{"compound": "Nb₂CoZn intermetallic", "space_group": "P4/mmm, no. 123", "method": "LDA", "mean density of states in a window of roughly ±0.2 eV centred on EF [states/eV per atom]": 0.836, "average band velocity magnitude at EF [10⁵ m/s]": 2.996}
{"compound": "NbPb₂S₅Se", "space_group": "P3m1, no. 156", "system": "at the lattice parameters of NbSn₂S₅Se", "method": "r²SCAN+rVV10", "mean nearest-neighbor separation [Å]": 2.602, "mean bond length between the Pb site and its 6 nearest neighbours [Å]": 2.629}
{"compound": "SrHOCl", "space_group": "P6₃mc, no. 186", "method": "optB88-vdW", "E − E(C2/m) [meV/atom]": -4.98}
{"compound": "Co7Sn", "space_group": "Fm-3m", "method": "r²SCAN", "mean density of states in a window of roughly ±0.2 eV centred on EF [states/eV per atom]": 0.609, "spin polarization near the Fermi level [%]": -43.17, "largest atomic spin magnetic moment [μ_B]": 1.932}
{"compound": "anti-K2NiF4-type Ca₄Bi₂O", "method": "WC", "mean atomic volume [Å^3/atom]": 25.9}
{"compound": "Hf3AuN", "space_group": "Pm-3m", "system": "+2% biaxial strain in the (110) plane", "method": "rVV10", "mean atomic volume [Å^3/atom]": 17.8}
{"compound": "zirconium oxide (Zr₃O)", "space_group": "R3̄c, no. 167", "system": "+2% (112̄0) biaxial strain", "method": "PBEsol", "mean atomic volume [Å^3/atom]": 17.8, "measured": "unstrained Zr3O (R-3c): volume 17.83 Å³/atom (diffraction)"}
{"compound": "Rh₂CoBi intermetallic", "space_group": "I4/mmm, no. 139", "method": "vdW-DF2", "orbital magnetic moment of the most magnetic element [μ_B]": 0.133}
{"compound": "TaCoRu intermetallic", "space_group": "P6₃/mmc, no. 194", "method": "PBEsol", "E_form [eV atom⁻¹]": -0.30}
{"compound": "Co₁₂Ag₃Pd intermetallic", "space_group": "P6̄m2, no. 187", "method": "MACE-MPA-0 (machine-learned potential)", "lowest optical phonon frequency at Γ (imaginary shown as negative) [cm⁻¹]": 31.86}
{"compound": "magnesium scandium nitride (Mg₂ScN)", "space_group": "R3̄m, no. 166", "method": "PBEsol", "remark": "without LO-TO splitting", "ω_max(Γ) [cm⁻¹]": 487}
{"compound": "BaPdRhGe2", "space_group": "C2", "method": "MACE-MPA-0 (machine-learned potential)", "GH [GPa]": 24.92, "VRH Young's modulus [GPa]": 65.67, "highest zone-center phonon frequency of the computed cell [cm⁻¹]": 224.4, "Voigt-Reuss-Hill Poisson ratio ν_VRH": 0.318, "polycrystalline longitudinal sound velocity [km/s]": 3.582, "S-wave velocity of the polycrystalline material [km/s]": 1.851}